Computed values

Calculations on ZnRuTi2 in No. 123 with HSEsol yield a mean atomic volume of 14.4 Å3/atom. With r2SCAN meta-GGA, we obtain for ZnIrTiMg in No. 216 a mean atomic volume of 15.1 Å3/atom. With rVV10, we obtain for Mg2Ti2Au2AgZn in P-4m2 a mean atomic volume of 17.5 Å3/atom. With DFT (PBEsol), we obtain for Ti4Zn in I4/mmm (+1.2% biaxial strain in the (100) plane) a mean atomic volume of 16.2 Å3/atom. Calculations on GaPSiSe in No. 156 with PET-OMat-S+D3(BJ) (machine-learned potential) yield a mean atomic volume of 21.7 Å3/atom. With r2SCAN meta-GGA, we obtain for Pb3CdSe3Te in No. 160 a mean atomic volume of 32.7 Å3/atom. Calculations on hcp Au (uniaxial strain ε = -1% along [11-20]) with SevenNet-0 (machine-learned potential) yield a mean atomic volume of 18.1 Å3/atom. Experiment gives unstrained Au (P63/mmc) a volume of 17.77 Å³/atom (diffraction). Calculations on MgAl2O4 spinel in Fd-3m (+2% uniaxial strain along [110]) with DFT (PBEsol) yield a mean atomic volume of 9.6 Å3/atom. Experimentally, unstrained MgAl2O4 (Fd-3m) has a volume of 9.45 Å³/atom (diffraction). Calculations on B19 PdTi in No. 51 with r2SCAN meta-GGA yield a mean atomic volume of 15.4 Å3/atom. When PdTi (Pm-3m) is measured, the volume is 16.08 Å³/atom (diffraction). With WC, we obtain for ZnTa3 in No. 223 a mean atomic volume of 16.7 Å3/atom. With r2SCAN+D4, we obtain for KBrF6 in No. 148 a mean atomic volume of 14.4 Å3/atom. Calculations on Cu7Ti in No. 225 with SevenNet-l3i5 (machine-learned potential) yield a mean atomic volume of 12.5 Å3/atom. Calculations on AgYSr2Te4 in No. 10 with DFT (PBEsol) yield a mean atomic volume of 31.7 Å3/atom. Calculations on Cs2SiAs2 in No. 72 with HSE06 hybrid DFT yield a mean atomic volume of 36.4 Å3/atom. In the lab, Cs2SiAs2 (Ibam) shows a volume of 35.06 Å³/atom (diffraction). Calculations on LT-PtTiGe (uniaxial strain ε = -1% along [111]) with r2SCAN meta-GGA yield a mean atomic volume of 17.5 Å3/atom. With HISS+SOC, we obtain for PoO2 in No. 225 (biaxial ε∥ = +3%, (001) plane) a mean atomic volume of 13.8 Å3/atom. In the lab, unstrained PoO2 (Fm-3m) shows a volume of 15.33 Å³/atom (diffraction). Calculations on VIrCo in P63/mmc with MACE-MPA-0 (machine-learned potential) yield a mean atomic volume of 12.5 Å3/atom. Calculations on ordered BeS0.5Se0.5 in No. 115 (under an applied pressure of 4.5 GPa) with SCAN yield a mean atomic volume of 15.0 Å3/atom. With PET-MAD-S 1.6 (machine-learned potential), we obtain for VAu3Se4 in No. 215 (biaxial ε∥ = +1.5%, (110) plane) a mean atomic volume of 26.9 Å3/atom. With PET-OMat-S (machine-learned potential), we obtain for rock salt YAs a mean atomic volume of 24.8 Å3/atom. Measurements on it find a volume of 24.21 Å³/atom (diffraction). Calculations on AlW3 in P4/mmm with DFT (PBEsol) yield a mean atomic volume of 15.3 Å3/atom. Calculations on Ba3CaAu in Pm-3m with DFT (PBEsol) yield a mean atomic volume of 50.4 Å3/atom. With HSE06 hybrid DFT, we obtain for ordered RbAuSe0.5Te0.25S0.25 in No. 44 a mean atomic volume of 35.3 Å3/atom. Calculations on Sn2PtPdS8 in No. 2 (biaxial ε∥ = +2.4%, (100) plane) with r2SCAN+D3(BJ) yield a mean atomic volume of 21.3 Å3/atom. With vdW-DF3-opt1, we obtain for ZrPt2S2Te4 in P3m1 a mean atomic volume of 23.4 Å3/atom. With r2SCAN meta-GGA, we obtain for GaPt2Ti in No. 194 a mean atomic volume of 16.0 Å3/atom. With DFT (PBEsol), we obtain for Ir2SbAsSe2 in No. 4 a mean atomic volume of 18.6 Å3/atom. With r2SCAN meta-GGA, we obtain for InBPAs in No. 156 a mean atomic volume of 19.4 Å3/atom. Calculations on MgPtCuSn in F-43m with DFT (PBEsol) yield a mean atomic volume of 16.2 Å3/atom. Calculations on HfIr2Cu in I4/mmm with DFT (PBEsol) yield a mean atomic volume of 14.8 Å3/atom. Calculations on AuTa2Si in No. 123 with rSCAN yield a mean atomic volume of 16.2 Å3/atom. With TM, we obtain for L10 CdPd a mean atomic volume of 16.7 Å3/atom. When it is measured, the volume is 16.64 Å³/atom (diffraction).